At the PBEsol level, NiWO4 [P2/c] (+3% biaxial strain in the (100) plane, other dimensions held) (remark: not the ground state) shows a maximum local spin moment of 1.559 Bohr magnetons, an E_strained − E_unstrained of 23.41 meV atom⁻¹ and a ⟨σ_∥⟩ (tension positive) of 11.22 GPa. Experimentally, unstrained NiWO4 (P2/c) has an ordered moment of 2.25 μB (single crystal, for Ni, single-crystal neutron diffraction).